Simulation summary

orthorhombic CuAsSe (Pnma) by HSE06 → mean atomic volume 21.8 Å³/atom; vs measured: CuAsSe (Pbcn): volume 21.29 Å³/atom (diffraction)
cubic BSb (boron antimonide) (F4̄3m) by HSEsol → calculated minimum direct band gap 3.68 eV, calculated band-gap energy (incl. SOC) 1.06 eV, volumetric mass density 6.28 g/cm3, decomposition energy ΔE_d (compound minus competing phases) 297 meV per atom
tetragonal MgAl₄ (I4/mmm) by r²SCAN → current spin polarisation (positive for majority spin) 0.00 %, min. plasma freq. over all directions 8.71 eV, maximum plasma frequency over all directions 9.96 eV, resistivity × mean free path (ρλ) 7.5 10⁻¹⁶ Ω m², ρ × λ (best axis) 6.9 10⁻¹⁶ Ω m², ρ × λ (worst-case axis) 8.9 10⁻¹⁶ Ω m²
BeGe4O9 (Pm) by HSE06 → calculated E_gap 4.18 eV
orthorhombic InSbSeS₂ (Pnma) by r2SCAN+rVV10 → volumetric mass density 5.10 g/cm3, decomposition energy ΔE_d (compound minus competing phases) 8 meV per atom, E_coh 3.37 eV atom⁻¹
orthorhombic BaMgHgSb₂ (Pnma), temperature: 600, bands: hse06, carriers: holes, doping: 19 by strained cells' levels (r2SCAN, without spin-orbit coupling) → hole deformation potential Ξ_h 2.5 eV
hexagonal YTc₂(101̄1) (P6₃/mmc) by r²SCAN → work function Φ 2.98 eV
orthorhombic MgAl₄SiP₆ (I2₁2₁2₁) by r²SCAN → enthalpy of formation -0.65 eV atom⁻¹
monoclinic LiGaTi₂O₆ (C2/m) by PBEsol, of the electrons alone, at long wavelengths → refractive index 2.246, birefringence Δn 0.328
trigonal Zn₂ZrTiN₄(011̄2) (P3m1) by PBEsol (remark: may be polar) → E_surf 1.20 J/m^2
monoclinic MnFe₆Co₂ (C2/m) by r²SCAN → total magnetic moment per atom 2.55 Bohr magnetons per atom
CsAsO3 (P-421c), temperature: 300 by r²SCAN → lattice contribution to the thermal conductivity at 300 K, maximized over direction (Boltzmann equation, r2SCAN functional) 0.51 W/(m·K), average lattice thermal conductivity κ_L at 300 K without isotope scattering (Boltzmann transport equation, r2SCAN) 0.48 W/(m·K), relative weight of four-phonon processes in the scattering of heat-conducting phonons at 300 K (r2SCAN Boltzmann transport) 21.0 %, phonon mean free path at 50% cumulative lattice thermal conductivity at 300 K (BTE, r2SCAN) 5.4 nm, a-axis lattice thermal conductivity at 300 K (r2SCAN, phonon BTE) 0.51 W/(m·K), component of the lattice thermal conductivity tensor along b at 300 K (DFT-r2SCAN, BTE) 0.51 W/(m·K)
cubic SnTe₃O₈(100) (Ia3̄) by r2SCAN+rVV10 → E_surf 0.82 J/m^2
triclinic Cs₃(P₂O₂F₁₀)(PF₆) (P1̄), (21̄0) surface by r2SCAN+rVV10 → E_surf 0.23 J/m^2
monoclinic Cs₂WO₄ (cesium tungstate) (C2/m) by r²SCAN → bulk modulus K 24 GPa
monoclinic Ac₂Ge₂O₇ (P2₁/c) by r²SCAN → total magnetic moment per atom 0.00 Bohr magnetons per atom